{"compound": "HfPdBi", "space_group": "P-62m", "method": "LAK", "heat of formation [eV/atom]": 0.01}
{"compound": "rock-salt cerium(III) nitride", "system": "ε_biax = -1% in the (111) plane", "method": "DFT-r2SCAN", "average volume per atom [Å^3/atom]": 15.8, "lab value": "unstrained CeN (Fm-3m): volume 15.73 Å³/atom (diffraction)"}
{"compound": "L12 Fe3Pt", "space_group": "Pm-3m", "method": "EAM (force field)", "average volume per atom [Å^3/atom]": 11.9, "lab value": "volume 14.49 Å³/atom (diffraction)"}
{"compound": "MgHf2B6", "space_group": "P6/mmm", "system": "using the MgTi2B6 cell parameters", "method": "DFT-HSE06", "computed VBM–CBM gap [eV]": 0.00}